{"formula": "Zn4Se3S", "sg": "P-43m", "xc": "HSE06", "average volume per atom [A^3/atom]": 22.3}
{"formula": "orthorhombic Cu3SbSe3", "sg": "Pnma", "xc": "r²SCAN", "average volume per atom [A^3/atom]": 20.7, "experimental value": "volume 20.70 Å³/atom (diffraction)"}
{"formula": "rhombohedral Sb2Te3", "xc": "vdW-DF-cx", "average volume per atom [A^3/atom]": 31.9, "experimental value": "volume 31.24 Å³/atom (diffraction)"}
{"formula": "Magnéli phase O11V6", "xc": "HSE06", "average volume per atom [A^3/atom]": 10.0, "experimental value": "volume 10.00 Å³/atom (diffraction)"}
{"formula": "Hf4ZrC5", "sg": "I4/m", "xc": "PBEsol", "average volume per atom [A^3/atom]": 12.3}
{"formula": "tetragonal B3Fe5", "sg": "I4/mcm", "xc": "r²SCAN", "average volume per atom [A^3/atom]": 9.0}
{"formula": "orthorhombic AlLa2Zn5", "sg": "Cmcm", "xc": "r2SCAN+rVV10", "average volume per atom [A^3/atom]": 20.7}
{"formula": "tetragonal O4Pr2Pt", "sg": "I4/mmm", "xc": "r²SCAN", "average volume per atom [A^3/atom]": 14.6}
{"formula": "Cs3AlTe3", "sg": "P21/c", "xc": "r²SCAN", "average volume per atom [A^3/atom]": 46.6, "experimental value": "volume 44.95 Å³/atom (293 K, diffraction)"}
{"formula": "Nb3Si", "sg": "I-4", "xc": "r²SCAN", "average volume per atom [A^3/atom]": 17.0, "experimental value": "Nb3Si (Pm-3m): volume 18.79 Å³/atom (diffraction)"}
{"formula": "NaNdFeWO6", "sg": "P21", "xc": "r2SCAN+U", "average volume per atom [A^3/atom]": 12.1}
{"formula": "BaSrMgWO6", "sg": "P4/nmm", "xc": "HSE06", "average volume per atom [A^3/atom]": 12.8}
{"formula": "L11 PdPt", "xc": "r²SCAN", "average volume per atom [A^3/atom]": 15.1}
{"formula": "AgCu2TaSe4", "sg": "P-42m", "xc": "r²SCAN", "average volume per atom [A^3/atom]": 25.0}
{"formula": "triclinic Bi7In8O24Pr", "sg": "P1", "xc": "r2SCANh", "average volume per atom [A^3/atom]": 13.9}
{"formula": "Zr3TlC2", "sg": "P63/mmc", "xc": "r²SCAN", "average volume per atom [A^3/atom]": 16.7}
{"formula": "monoclinic GeSe3Si", "sg": "C2/m", "xc": "HSE06+D3", "average volume per atom [A^3/atom]": 23.8}
{"formula": "Mg2Cd3TeS4", "sg": "I-4m2", "xc": "r2SCAN+rVV10", "average volume per atom [A^3/atom]": 25.6}
{"formula": "orthorhombic FeO3Tl", "sg": "Pnma", "xc": "r2SCAN+U", "average volume per atom [A^3/atom]": 11.4, "experimental value": "volume 11.28 Å³/atom (diffraction)"}
{"formula": "triclinic Ca7F48Nb8V", "sg": "P-1", "xc": "r²SCAN", "average volume per atom [A^3/atom]": 17.1}
{"formula": "orthorhombic GaNiSi5Y2", "sg": "Amm2", "xc": "r²SCAN", "average volume per atom [A^3/atom]": 18.0}
{"formula": "LuB12", "sg": "Fm-3m", "xc": "r²SCAN", "average volume per atom [A^3/atom]": 7.9}
{"formula": "rhombohedral GaIr3Pu2", "sg": "R-3m", "xc": "r²SCAN", "average volume per atom [A^3/atom]": 18.0}
{"formula": "tetragonal PbTe2", "sg": "I4/mcm", "xc": "r²SCAN", "average volume per atom [A^3/atom]": 33.8}
{"formula": "monoclinic C2Pr2S", "sg": "C2/c", "xc": "r2SCAN+rVV10", "average volume per atom [A^3/atom]": 19.8}
{"formula": "monoclinic OSc3Zr", "sg": "Cm", "xc": "r²SCAN", "average volume per atom [A^3/atom]": 19.2}
{"formula": "orthorhombic HfN4Ta2", "sg": "Cmcm", "xc": "r²SCAN", "average volume per atom [A^3/atom]": 11.1}
{"formula": "monoclinic Ba5Pt3", "sg": "C2/m", "xc": "r²SCAN", "average volume per atom [A^3/atom]": 35.3}
{"formula": "rhombohedral In2Mg3S6", "sg": "R3", "xc": "r²SCAN", "average volume per atom [A^3/atom]": 24.8}
{"formula": "rhombohedral Bi2SSe2", "sg": "R-3m", "xc": "vdW-DF3-opt2", "average volume per atom [A^3/atom]": 27.8}
{"formula": "zeta-N3Ti4", "xc": "r2SCAN+rVV10", "average volume per atom [A^3/atom]": 10.6}
{"formula": "tetragonal Nb2Te", "sg": "P4/nmm", "xc": "vdW-DF3-opt2", "average volume per atom [A^3/atom]": 21.4}